Simulation summary

crystal & symmetry & case & functional & remark & cell volume per atom [Å^3/atom] & experiment \\
\hline
In1 N2 Y1 & R$\bar{3}$m, No. 166 & pressure: 1.5 GPa & DFT (PBEsol) & - & 13.3 & - \\
Al2 Ga1 In1 O6 & R3, No. 146 & +1.6% (0001) biaxial strain & MACE-MPA-0+D3(BJ) (machine-learned potential) & - & 10.0 & - \\
Al4 Au1 Cu1 & Cccm, No. 66 & - & EAM (force field) & - & 17.3 & - \\
Al1 Ca1 Li1 Sb2 & Pmmm, No. 47 & - & PET-OMat-S (machine-learned potential) & - & 33.6 & - \\
B1 Ga2 In1 N4 & P3m1, No. 156 & - & PET-OMat-S (machine-learned potential) & - & 11.3 & - \\
Al5 Co1 Cu1 & Cm, No. 8 & under uniaxial strain of +1.2% in the [010] direction & DFT (r2SCAN) & - & 14.2 & - \\
Ge1 Sn1 & R$\bar{3}$m, No. 166 & -1.5% (11$\bar{2}$0) biaxial strain & GFN1-xTB (tight binding) & - & 28.3 & - \\
WC-type MoC & - & - & DFT (PBEsol) & - & 10.1 & - \\
PdAuSn8 & C222 & +0.8% biaxial strain in the (010) plane & PET-MAD-S 1.6 (machine-learned potential) & - & 25.0 & - \\
lautite (CuAsS) & - & -1% (010) biaxial strain & PET-OMAD-S (machine-learned potential) & - & 18.7 & unstrained CuAsS (Pnma): volume 19.35 Å³/atom (298 K, diffraction) \\
Al1 N2 Sc1 & P4/mmm, No. 123 & - & rSCAN & - & 10.0 & - \\
Hf3ZrO8 & Amm2 & - & DFT (PBE) & - & 11.3 & - \\
Ca3SiSe & Imma & -1% biaxial strain in the (001) plane & DFT (r2SCAN) & - & 30.6 & - \\
Mo3 N4 Ta1 & P2/m, No. 10 & under uniaxial strain of +0.75% in the [001] direction & PET-OMAD-S (machine-learned potential) & - & 10.0 & - \\
AlBP2 & Amm2 & - & rVV10 & - & 20.5 & - \\
Mo2 N1 & R$\bar{3}$m, No. 166 & - & PET-MAD-S 1.6 (machine-learned potential) & - & 11.9 & Mo2 N1 (I41/amd): volume 11.76 Å³/atom (diffraction) \\
Ag1 Co1 & P$\bar{6}$m2, No. 187 & - & EAM (force field) & - & 14.3 & - \\
H1 Ni1 & Fm$\bar{3}$m, No. 225 & - & revPBE & - & 6.5 & - \\
Ba2 O4 Ti1 & I4/mmm, No. 139 & - & DFT (PBEsol) & - & 15.1 & Ba2 O4 Ti1 (P21/c): volume 17.61 Å³/atom (diffraction) \\
O4 Si1 Sn1 & P2, No. 3 & under uniaxial strain of -3% in the [010] direction & PET-OMAD-S+D3(BJ) (machine-learned potential) & - & 13.1 & - \\
2H delafossite CuAlO$_{2}$ & - & - & DFT (PBEsol) & - & 10.0 & volume 9.99 Å³/atom (diffraction) \\
InGa3P4 & R3m & - & GFN1-xTB (tight binding) & - & 23.1 & - \\
Ba1 Cd1 Pt1 & P$\bar{6}$m2, No. 187 & - & DFT (PBE) & - & 29.5 & - \\
Bi1 Br1 S1 & Pmmn, No. 59 & - & rev-vdW-DF2 & - & 30.6 & Bi1 Br1 S1 (Pnma): volume 26.00 Å³/atom (diffraction) \\
cinnabar-type CdTe & P3$_{1}$21, No. 152 & -0.75% (0001) biaxial strain & DFT (PBE) & - & 31.7 & unstrained CdTe (F-43m): volume 34.01 Å³/atom (diffraction) \\
rock-salt CrN & Fm-3m & -3% uniaxial strain along [111] & SevenNet-0 (machine-learned potential) & not the ground state & 9.0 & unstrained CrN (Fm-3m): volume 8.92 Å³/atom (diffraction) \\
B3N2As & Imm2 & - & DFT (r2SCAN) & - & 8.2 & - \\
Ni3Ga & Pm-3m & - & DFT (PBEsol) & - & 11.0 & - \\
bulk Janus 3R-MoSSe & - & pressure: 1 GPa & PBE+D3(BJ) & - & 17.9 & - \\
Ca3 In1 & Fm$\bar{3}$m, No. 225 & +1.5% (111) biaxial strain & DFT (PBEsol) & - & 32.0 & - \\
Mo1 P1 & I4$_{1}$md, No. 109 & - & DFT (PBEsol) & - & 14.2 & Mo1 P1 (P-6m2): volume 14.35 Å³/atom (diffraction) \\
Sn2ZrTiO6 & P4mm & - & SevenNet-0 (machine-learned potential) & - & 14.3 & - \\